Simulation summary

zinc-blende Si<sub>0.5</sub>Ge<sub>0.5</sub>, shear strain of +3.6% between the [110] and [001] directions by GGA-PBE → energy relative to the unstrained cell 5.973 meV/atom, shear stress 2.402 GPa
ordered Ta<sub>0.75</sub>Nb<sub>0.25</sub>N (C2/m, monoclinic) by SCAN → density of states within about 0.4 eV of the Fermi level 0.152 states/eV per atom
C2 Hf1 Si1 (P6<sub>3</sub>mc, hexagonal) by GGA-PBE → mean electron effective mass 0.31 electron masses
Ge2SiC (P-6m2), at 4 GPa by r²SCAN → computed band gap 0.00 eV
ordered Cd<sub>0.8</sub>Hg<sub>0.2</sub>S (R3m, rhombohedral) by PET-OMat-S (machine-learned potential) → lowest optical phonon at the zone centre (negative if imaginary) 24.12 cm⁻¹
Al1 Mo1 Ru2 (Fm-3m, cubic) by MACE-MPA-0 (machine-learned potential) → lowest optical phonon at the zone centre (negative if imaginary) 107.0 cm⁻¹
Al (Fm-3m, cubic), ε_[111] = +1%, uniaxial by GGA-PBE → volume 16.5 Å³ per atom [measured: unstrained Al (Fm-3m): volume 16.60 Å³/atom (diffraction)]
1T-HfS2 (P-3m1), +0.5% biaxial strain in the (0001) plane by GW (G₀W₀@PBE) → computed smallest direct gap 2.843 eV
MgZnO2 (P3m1), P3m1 order with 50% unlike pairs by MACE-MPA-0 (machine-learned potential) → volume 12.3 Å³ per atom
O4 Si1 Ti1 (C2, monoclinic), ε_[001] = +1.5%, uniaxial by r²SCAN+rVV10 → volume 16.7 Å³ per atom
C1 Ga1 Si1 Ta1 (P3m1, trigonal), under 1.5 GPa by SevenNet-0 (machine-learned potential) → volume 15.8 Å³ per atom
GeSiO4 (Cmmm) by GGA-PBEsol → shear modulus (Hill average) 166.6 GPa, Young's modulus (Hill average) 414.3 GPa, Poisson's ratio (Hill average) 0.244, longitudinal speed of sound in a polycrystal 9.687 km/s, transverse speed of sound in a polycrystal 5.638 km/s, elastic Debye temperature 905.4 K
Ca2 Co1 O6 V1 (P4/mmm, tetragonal) by SevenNet-0 (machine-learned potential) → elastic constant C44 60.59 GPa
ilmenite-type LiAsO<sub>3</sub> by LDA → computed band gap 3.59 eV
Ag1 Co9 (Amm2, orthorhombic), keeping the Co<sub>9</sub>Cu lattice by GGA-PBE → density of states within about 0.2 eV of the Fermi level 0.772 states/eV per atom, spin polarisation near the Fermi level -59.80 %, largest spin moment on one atom 1.707 μB
In7GaP4As4 (Pmm2), +1.6% biaxial strain in the (001) plane by GGA-PBE → longest distance from As to its first shell of neighbours 2.683 Å, strain normal to the (001) plane -1.766 %
LaGa2 (Imma) by r²SCAN → density 6.734 g/cm³, mean distance to the nearest neighbour 2.815 Å, lattice constant a 4.346 Å, lattice constant b 7.274 Å, lattice constant c 8.685 Å, mean distance from the Ga site to its 4 nearest neighbours 2.739 Å
B2 RuTi (Pm-3m) by PET-OMAD-S (machine-learned potential) → volume 14.1 Å³ per atom [measured: volume 14.47 Å³/atom (diffraction)]
Si1 Te1 Zr1 (P4/nmm, tetragonal), ε<sub>biax</sub> = -0.5% in the (100) plane by PBE+D3(BJ) → computed band gap 0.00 eV
Ca1 Cd1 F4 (Cmmm, orthorhombic) by GGA-PBEsol → mean electron effective mass 0.56 electron masses
Mg1 S2 Sn1, two-dimensional (2D) nanosheet, uniaxial ε = +1% along the shortest lattice translation by r²SCAN → computed smallest direct gap 2.137 eV
Co1 Ge2 Na2 O6 (Fdd2, orthorhombic) by PBE+U → lattice constant a 7.500 Å, lattice constant b 21.96 Å, lattice constant c 7.754 Å
ordered Si<sub>1.5</sub>Ge<sub>1.5</sub>N<sub>4</sub> (Pm, monoclinic), ε<sub>biax</sub> = +1.2% in the (001) plane by GGA-PBE → longest distance from Si to its first shell of neighbours 1.797 Å, strain normal to the (001) plane -0.876 %
rutile TaO2 (P42/mnm) by GGA-PBE → density of states within about 0.2 eV of the Fermi level 0.420 states/eV per atom